Crystal, Space group, Theory, K0 [GPa], experimental value
cubic BaPbW₂O₆, "Fm3̄m, #225", PBEsol, 214, -
tetragonal BaY₂ZnSe₅, "I4/mcm, #140", PBEsol, 60, -
trigonal LaMnNbO₆, "P312, #149", PBEsol, 151, -
tetragonal LaY₂InN, "P4/mmm, #123", PET-OMAD-S (machine-learned potential), 79, -
orthorhombic NiCuAl, "Amm2, #38", PBEsol, 134, -
cubic Pb₂AlTaO₆, "Fm3̄m, #225", PBEsol, 189, -
Sr2CaPbTe4, P2/m, PBEsol, 39, -
rhombohedral ordered Cd₀.₈Zn₀.₂S₀.₂Se₀.₈, "R3m, #160", Stillinger-Weber (force field), 58, -
rhombohedral Ag₃VS₃Se, "R3m, #160", PBEsol, 29, -
Na2InGaTe4, I-4, PET-OMAD-S (machine-learned potential), 21, -
cubic MgTiRhTl, "F4̄3m, #216", r2SCAN, 127, -
monoclinic BeInAlSe₂S₂, "C2, #5", PBEsol, 48, -
tetragonal VRuCo₂, "P4/mmm, #123", BEEF-vdW, 247, -
tetragonal Ca₄BiS₂I, "I4/mmm, #139", PBEsol, 42, -
rhombohedral TaWVC₃, "R3, #146", PBEsol, 333, -
LaYPd2Ga2, P-3m1, PBEsol, 86, -
monoclinic Ba₂N₂Te, "C2/m, #12", HISS, 42, -
rhombohedral Hf₂Co₃Al, "R3̄m, #166", PET-OMat-S (machine-learned potential), 166, -
BaCo2C2, I4/mmm, PET-OMat-S (machine-learned potential), 117, -
orthorhombic Ba₂CdSb₂, "Cmc2₁, #36", PBEsol, 33, -
cubic TiCu₂Zn, "Fm3̄m, #225", PBEsol, 148, -
monoclinic GePtO₄, "P2/m, #10", PBEsol, 229, -
cubic Ba₂TlVO₆, "Fm3̄m, #225", PBEsol, 138, -
Ta3NbC2Se4, Cm, rVV10, 68, -
Ta3NbRu2, Amm2, PBEsol, 249, -
Cd4Br5Cl3, Pm, rVV10, 23, -
tetragonal LaZrAs, "P4/nmm, #129", HSEsol, 88, -
orthorhombic W₂IrPt, "Pmmm, #47", PBEsol, 342, -
rhombohedral Y₂Au₃Si, "R3̄m, #166", PBEsol, 120, -
rhombohedral In₃GaAl₃As₇, "R3m, #160", PET-MAD-S 1.6 (machine-learned potential), 62, -
monoclinic Ba₃SrLi₃AgAs₄, "Cm, #8", PET-MAD-S 1.6 (machine-learned potential), 42, -
rhombohedral scandium aluminate, "R3c, #161", r2SCAN, 195, ScAlO3 (Pnma): bulk modulus = 218 GPa (isothermal equation of state from diffraction to 5.2 GPa)